{"compound": "trigonal Hf2TiO6", "space_group": "P-3m1, trigonal", "method": "SCAN", "orientationally averaged effective hole mass (harmonic average) [m0]": 0.696}
{"compound": "rock-salt sodium bromide", "space_group": "Fm-3m, cubic", "method": "HSE06+D3(BJ)", "calculated min. direct gap [eV]": 5.293, "experiment": "band gap 7.1 eV"}
{"compound": "rutile NiF2", "space_group": "P42/mnm", "method": "DFT-PBEsol", "atomic volume [A^3/atom]": 10.9, "experiment": "volume 11.12 Å³/atom (diffraction)"}
{"compound": "orthorhombic TaTi2PdSi4", "space_group": "Pmmm, orthorhombic", "method": "DFT-PBE", "near-Fermi-level density of states (DOS, window half-width ≈ 0.2 eV) [states/eV per atom]": 0.690}
{"compound": "InGaSe2", "system": "two-dimensional (2D) nanosheet", "method": "rSCAN", "remark": "doubtful", "EA [eV]": 4.04}
{"compound": "orthorhombic WGa4", "space_group": "Immm, orthorhombic", "method": "MACE-MPA-0 (machine-learned potential)", "remark": "doubtful: it relaxed to a cell whose proportions differ from the given one's by over 8%", "heat of formation [eV atom⁻¹]": 0.21}
{"compound": "tetragonal HfZr2TiO8", "space_group": "I-4, tetragonal", "system": "ε = +3% along [001], all other strain components zero", "method": "revTPSS", "calculated min. direct gap [eV]": 3.638}
{"compound": "monoclinic RuMn3O8", "space_group": "Pm, monoclinic", "system": "-0.8% axial strain in the [100] direction", "method": "MACE-MPA-0 (machine-learned potential)", "remark": "not the ground state", "strain energy [meV atom⁻¹]": 0.132, "σ (uniaxial, tension positive) [GPa]": -0.401}
{"compound": "monoclinic SnSiO4", "space_group": "P21, monoclinic", "system": "under 6 GPa", "method": "HSE06@PBE", "calculated bandgap energy [eV]": 3.96}
{"compound": "tetragonal CdHgSe2", "space_group": "P-4m2, tetragonal", "method": "Stillinger-Weber (force field)", "remark": "without LO-TO splitting", "highest phonon wavenumber at q = 0 (without LO–TO splitting) [1/cm]": 243}
{"compound": "cubic Na3LiBr4", "space_group": "P-43m, cubic", "method": "DFT-PBEsol", "mass per unit volume [g/cc]": 2.564, "mean nearest-neighbour distance [Å]": 2.650, "a-axis lattice constant [Å]": 6.351, "mean distance d_avg of the 4 nearest atoms from the Br site [Å]": 2.755}
{"compound": "AlSb", "space_group": "I-4m2", "method": "WC", "remark": "doubtful: it includes the strain energy of another functional's geometry", "relative energy vs. the wurtzite polymorph [meV atom⁻¹]": 175.2}
{"compound": "ZrSnS2Se2", "system": "two-dimensional (2D) nanosheet, uniaxial Δa/a0 = -2%, with a the shortest lattice vector", "method": "optB88-vdW", "remark": "doubtful: this method may have relaxed the cell to another structure than the given one", "strain energy [meV atom⁻¹]": 3.872}
{"compound": "tetragonal LuOBr (lutetium oxybromide)", "space_group": "P4/nmm, tetragonal", "system": "at the lattice parameters of NdOBr", "method": "DFT-PBEsol", "mean nearest-neighbour distance [Å]": 2.545, "mean distance d_avg of the 4 nearest atoms from the Lu site [Å]": 2.208}
{"compound": "W2Se3S", "system": "two-dimensional (2D) nanosheet, uniaxial Δa/a0 = +1%, with a the shortest lattice vector", "method": "WC", "calculated bandgap energy [eV]": 1.58}
{"compound": "CaF2-type nickel disilicide", "method": "DFT-PBE", "bulk modulus K [GPa]": 143}